Simulation summary

strontium magnesium rhenium oxide Sr₂MgReO₆ (Fm-3m), at 20 GPa by GGA-PBE → atomic volume 11.3 A^3/atom; vs lab value: Sr2MgReO6 (I4/mmm) at ambient pressure: volume = 12.30 Å³/atom (diffraction)
nickel zinc oxide NiZnO₂ (P1) by CHGNet 0.3.0 (machine-learned potential) (remark: doubtful: it relaxed to a cell whose proportions differ from the given one's by over 8%) → atomic volume 11.6 A^3/atom
O6 P1 Pb2 Sb1 (Fm-3m) by MACE-MPA-0 (machine-learned potential) → atomic volume 13.1 A^3/atom
Al4 As3 P1 (I-42m) by GGA-PBE → atomic volume 22.8 A^3/atom
indium aluminum nitride InAlN₂ (P3m1), -1.5% biaxial strain in the (0001) plane by r2SCAN+rVV10 → atomic volume 12.6 A^3/atom
Si1 Sn1 (R-3m) by GGA-PBEsol → atomic volume 26.7 A^3/atom
sodium strontium osmium sulfide NaSr₂OsS₆ (Fm-3m) by MACE-MPA-0 (machine-learned potential) → atomic volume 23.9 A^3/atom
strontium copper oxide SrCu₂O₂ (I4₁/amd), +3% biaxial strain in the (001) plane by GGA-PBE → atomic volume 15.8 A^3/atom
Cr1 La1 O6 Te1 (P-31m) by GGA-PBEsol → atomic volume 13.6 A^3/atom
Fe₃Co₂Cu₇ intermetallic (P-4m2) by EAM (force field) → atomic volume 11.8 A^3/atom
LaAu intermetallic (Cmcm) by PET-OMat-S (machine-learned potential) → atomic volume 27.9 A^3/atom
magnesium copper oxide MgCuO₂ (P4/mmm) by vdW-DF-cx → atomic volume 10.2 A^3/atom